First-principles data

Calculations on In6PAs2Sb3 [P3m1] with DFT-r2SCAN yield a computed E_gap of 0.00 eV.
When In5P3As2 (alloy, F-43m) is measured, the band gap is 0.93 eV (film, 4 K, photoluminescence). With B3LYP, we obtain for In5P3As2 [I-4m2] a computed E_gap of 0.70 eV.
Calculations on Li3PS4 [I-42m] with HSE06@PBE yield a computed E_gap of 4.01 eV.
In the lab, unstrained Cs2O (R-3m) shows a band gap of 2.0 eV. Calculations on Cs2O [R-3m] (+3% uniaxial strain along [1-100]) with HSE06@PBE yield a computed E_gap of 1.78 eV.
With DFT (LDA), we obtain for hafnium tetrachloride (HfCl4) [P2/c, #13] a computed E_gap of 3.57 eV.
With DFT-PBE, we obtain for Ta2AuMg [Pmmm, #47] a computed E_gap of 0.00 eV.
As measured, unstrained AgAlS2 (chalcopyrite, I-42d) has a band gap of 3.13 eV. With DFT-r2SCAN, we obtain for silver aluminum sulfide (AgAlS2) [P3m1, #156] (uniaxial [1-100] strain of +2%) a computed E_gap of 2.34 eV.
Experiment gives unstrained CaMgSi (Pnma) a band gap of 0.26 eV (photoemission). With DFT-HSE06, we obtain for calcium magnesium silicide (CaMgSi) [Pnma, #62] (uniaxial [001] strain of +0.8%) (remark: doubtful: the step to a band edge, which was taken from another method's bands, may not hold here) a computed E_gap of 0.30 eV.
Calculations on Pb2HfTiO6 [Pmm2] (-1% biaxial strain in the (001) plane) with DFT-HSE06 yield a computed E_gap of 3.62 eV.
Calculations on HfPtS4 [P2/m, #10] (biaxially strained by +1.6% in the (001) plane) with PBE0+D3(BJ) yield a computed E_gap of 1.97 eV.
Calculations on MgSnSSe [R3m, #160] with revPBE yield a computed E_gap of 0.62 eV.
When CdSe (P63mc) is measured, the band gap is 1.73 eV (bulk). Calculations on wurtzite cadmium selenide [P6_3mc, #186] with DFT-r2SCAN yield a computed E_gap of 1.09 eV.
Calculations on InGaAl2O6 [R3, #146] (+2% strain along the [0001] axis, no transverse cell relaxation) with HSE06@PBE yield a computed E_gap of 4.84 eV.
With DFT-r2SCAN, we obtain for a 2D sheet of Cr2I2ClBr3 (in-plane strain: +1%, biaxial) a computed E_gap of 1.71 eV.
Calculations on a 2D sheet of InGaS2 with DFT-r2SCAN yield a computed E_gap of 2.36 eV.
With DFT (LDA), we obtain for Pb2HfSnO6 [P4/m, #83] (biaxially strained by -0.75% in the (001) plane) a computed E_gap of 2.23 eV.
With vdW-DF2, we obtain for CdZnGa4O8 [F-43m, #216] a computed E_gap of 1.83 eV.
Calculations on Zr2CrN3 [P-6m2, #187] (pressurized to 4 GPa) with DFT (LDA) yield a computed E_gap of 0.00 eV.
With HSE06@PBE, we obtain for Mg2SSe [R-3m, #166] a computed E_gap of 2.95 eV.
Experiment gives unstrained MgCl2 (R-3m) a band gap of 9.2 eV. With PBE+D2, we obtain for CdCl2-type magnesium chloride (biaxially strained by +2.4% in the (0001) plane) a computed E_gap of 5.25 eV.
With PBEsol0, we obtain for GaAlBP3 [P3m1, #156] a computed E_gap of 2.16 eV.
With DFT-PBEsol, we obtain for PbB2GeO6 [R-3, #148] a computed E_gap of 3.60 eV.
With GLLB-SC, we obtain for Hf3ZrO8 [I-42m, #121] (biaxially strained by -1.5% in the (100) plane) a computed E_gap of 7.57 eV.
Calculations on GeZr2O6 [C222, #21] with DFT-r2SCAN yield a computed E_gap of 4.98 eV.